DFT results

formula	space group	case	theory	remark	conduction band minimum below the vacuum level [eV]	experiment
tetragonal CdTeMoO6	P-42_1m	2D form, 1 monolayer	HSE06@PBE	-	4.2	-
MoSSe	-	Bi_Mo (next to 4 S and 2 Se) in a sheet, dopant: Bi, 8.33%	r²SCAN	-	5.2	-
Si2Ge2H	-	2D form	r²SCAN	-	3.6	-
BiSbSeTe2	-	neutral Te vacancy (next to 3 Sb) in a sheet, 35-atom cell	GGA-PBE	-	4.3	-
alpha-GeSe	Pnma	sheet, 1 layer	HSE06@PBE	-	3.2	GeSe (Pnma): electron affinity 4.27 eV (ionisation energy less the band gap)
Si	-	(111) surface plane, 12.6 Å slab, dangling bonds saturated with H	GGA-PBEsol	-	3.9	-
niningerite (MgS)	-	(001) surface plane, 12.9 Å thick film	BLYP	-	2.6	-
GeSb2Te4	-	2D form	r²SCAN	doubtful	4.2	-